Calculated properties

Within HSE06, B3 magnesium selenide is found to have a calculated min. direct gap of 3.649 eV. As measured, MgSe (F-43m) has a band gap of 4.0 eV (zincblende).
B2 RuTi (No. 221) was studied in PET-MAD-S 1.6 (machine-learned potential), where its average volume per atom equals 15 Å3/atom. In experiments on it, the volume is 14.47 Å³/atom (diffraction).
RuAl₂ (No. 139) (-1.5% uniaxial strain along [100], other dimensions held) was studied in MACE-MPA-0 (machine-learned potential) (remark: without LO-TO splitting), where its maximum zone-center phonon frequency (no LO-TO splitting) equals 429 cm-1.
BiInN₂ (No. 166) was studied in PBE, where its min. optical phonon freq. at Γ (imag. as negative) equals -27.26 cm-1.
Within PW91, CdHgSTe (No. 156) (+1% biaxial strain in the (0001) plane) is found to have a ΔE vs. the undeformed cell of 1.540 meV/atom and an average in-plane normal stress (+ tensile, − compressive) of 0.722 GPa.
ScInO₃ (No. 194) was studied in GW (G₀W₀@PBE), where its calculated min. direct gap equals 3.354 eV.
Within PET-OMat-S (machine-learned potential), KSbN₂O₈ (No. 148) (+1.5% biaxial strain in the (0001) plane) is found to have a ΔE vs. the undeformed cell of 2.068 meV/atom and an average in-plane normal stress (+ tensile, − compressive) of 1.727 GPa.
Within PBEsol, Sr2PbNbO6 (P4/mmm) is found to have a calculated electronic band gap of 0.0 eV.
NiAs-type molybdenum mononitride (No. 194) (-0.75% uniaxial strain along [1-100]) was studied in PBEsol, where its calculated electronic band gap equals 0.0 eV. In experiments on unstrained MoN (phase not stated), the band gap is 0 eV (a metal, no gap).
Within vdW-DF-cx, 2H-tungsten(IV) selenide (+1% uniaxial strain along [11-20]) is found to have a calculated electronic band gap of 0.8 eV. In experiments on unstrained WSe2 (2H, P63/mmc), the band gap is 1.2 eV (bulk, indirect).
KLaIrO₄ (No. 107) (+1.5% biaxial strain in the (110) plane, other dimensions held) was studied in SevenNet-l3i5 (machine-learned potential), where its ΔE vs. the undeformed cell equals 5.499 meV/atom and its average in-plane normal stress (+ tensile, − compressive) equals 3.969 GPa.
elemental silicon was studied in rSCAN, where its average volume per atom equals 20 Å3/atom. In the lab, it shows a volume of 20.02 Å³/atom (298 K, diffraction).
Within PBE, L12 Fe₃Pd (No. 221) (at 3 GPa, started as Pm-3m) is found to have an average volume per atom of 13 Å3/atom. When Fe3Pd (Pm-3m) at ambient pressure is measured, the volume is 13.91 Å³/atom (diffraction).
Within AM05, CsCl (Pm-3m) (-4.5% biaxial strain in the (110) plane) is found to have an average volume per atom of 33 Å3/atom. In experiments on unstrained CsCl (Pm-3m), the volume is 34.84 Å³/atom (diffraction).
SnGeSi₄ (No. 156) (-1.5% uniaxial strain along [1-100]) was studied in MACE-MPA-0 (machine-learned potential) (remark: without LO-TO splitting), where its maximum zone-center phonon frequency (no LO-TO splitting) equals 401 cm-1.
Within optB88-vdW, NbFe₆Ge₆ (No. 191) is found to have a magnetization M of 0.8 μB per atom.
Within PBE+D4, BaLaBi (No. 139) is found to have a calculated electronic band gap of 0.0 eV.
Within PBE+D3, wurtzite GaN (P63mc) (remark: doubtful: it includes the strain energy of another functional's geometry) is found to have a heat of formation of -0.5 eV atom⁻¹. In the lab, GaN (P63mc) shows a formation enthalpy of -160 kJ/mol, or -0.85 eV/atom.
BiAlO3 (R3m) (+1.5% uniaxial strain along [11-20]) was studied in PW91, where its mh* (harmonic average over directions) equals 1.415 m_0, its ΔE vs. the undeformed cell equals 1.126 meV/atom and its axial stress under uniaxial loading (tensile positive) equals 2.295 GPa.
Within PBEsol, filled skutterudite LaFe₄P₁₂ (-0.5% biaxial strain in the (001) plane) is found to have a calculated electronic band gap of 0.0 eV. When unstrained LaFe4P12 (Im-3) is measured, the band gap is 0 eV (a metal, no gap).
MnMoGa2 (P21/m) was studied in PBE, where its ρ_calc equals 8.220 g/cm^3, its nearest-neighbor distance averaged over all atoms equals 2.586 Å, its unit-cell edge length a equals 5.627 Å, its cell parameter along the b axis equals 3.516 Å, its c-axis lattice parameter equals 6.411 Å and its lattice parameter β (conventional cell) equals 112.4 deg.
Within PBEsol, ordered Hf₀.₅Zr₀.₅O₂ (No. 115) is found to have a calculated electronic band gap of 4.2 eV.
Within PBEsol, ZnB₂CSi (No. 31) is found to have a unit-cell edge length a of 2.880 Å, a cell parameter along the b axis of 10.90 Å, a c-axis lattice parameter of 3.951 Å, a ρ_calc of 3.404 g/cm^3, a nearest-neighbor distance averaged over all atoms of 1.839 Å and a shortest Si nearest-neighbour distance of 2.063 Å.
Within PBEsol, ZrSi2C3 (P63mc) is found to have a mh* (harmonic average over directions) of 0.285 m_0.